First-principles data

[AM05] MnAu2 (I4/mmm): density of states within about 0.2 eV of the Fermi level = 0.318 states/eV per atom, mean Fermi velocity = 7.924 10⁵ m/s, spin polarisation near the Fermi level = -2.58 %, largest spin moment on one atom = 3.748 μB; vs experimental value: ordered moment = 3.5 μB (for Mn)
[rev-vdW-DF2] α-OPb: shear modulus (Hill average) = 11.54 GPa, Young's modulus (Hill average) = 30.43 GPa, Poisson's ratio (Hill average) = 0.318
[DFT (PBEsol)] C3GeSnTa3 (R3m): density = 9.973 g/cm³, mean distance to the nearest neighbour = 2.133 Å, lattice constant a = 3.344 Å, lattice constant c = 39.72 Å, mean distance from the Ta site to its first shell of neighbours = 2.057 Å
[DFT (PBEsol)] GeO8Zr3 (Cmmm): hole mass (harmonic mean over directions) = 1.948 m_e, shear modulus (Hill average) = 100.8 GPa, Young's modulus (Hill average) = 261.1 GPa, Poisson's ratio (Hill average) = 0.295, longitudinal speed of sound in a polycrystal = 7.919 km/s